[PBEsol] SrB2ZrS3O3 (P1, no. 1): shear modulus (Hill average) = 28.89 GPa, Young's modulus (Hill average) = 75.08 GPa, Poisson's ratio (Hill average) = 0.299, longitudinal speed of sound in a polycrystal = 5.351 km/s, transverse speed of sound in a polycrystal = 2.863 km/s
[v2-sregTM] Ru2Al3 (I4/mmm, no. 139), +1.12% [100]/[001] shear strain: calculated band gap = 0.00 eV
[r2SCAN] InAl2PAs2 (I-4m2, no. 119): lattice constant a = 4.060 Å, lattice constant c = 17.26 Å, density = 4.082 g/cm³, mean distance to the nearest neighbour = 2.459 Å, shortest distance from In to its first shell of neighbours = 2.604 Å, longest distance from In to its first shell of neighbours = 2.604 Å
[HISS] SrLiAs (P63/mmc, no. 194): volume = 23.6 Å³ per atom [experiment: SrLiAs (Pnma): volume 23.13 Å³/atom (295 K, diffraction)]
[HSE06] WTaRh6 (P-6m2): density of states within about 0.2 eV of the Fermi level = 0.488 states/eV per atom
[r2SCANh] La2Zn2AsSbO2 (P4mm, no. 99), (001) biaxial strain, ε∥ = +2.4%, ε⊥ = 0: calculated smallest direct gap = 0.955 eV
[PBEsol] BaPt3O6 (Cmmm, no. 65): elastic Debye temperature = 315.7 K
[PBEsol] BaCaAg2Zn2 (P-3m1): energy of formation = -0.25 eV per atom
[r2SCAN] Sn4S3Se (C2/m, no. 12): energy of formation = -0.41 eV per atom
[LDA] Ti3MoRu2 (P4/mmm, no. 123) (remark: doubtful: it includes the strain energy of another functional's geometry): energy of formation = -0.51 eV per atom
[r2SCAN+D3(BJ)] Sn3SeS5 (R3), -1.5% uniaxial strain along [11-20]: lowest optical phonon at the zone centre (negative if imaginary) = 73.19 cm⁻¹
[MACE-MPA-0 (machine-learned potential)] HfPtGa (P63/mmc): energy of formation = -0.91 eV per atom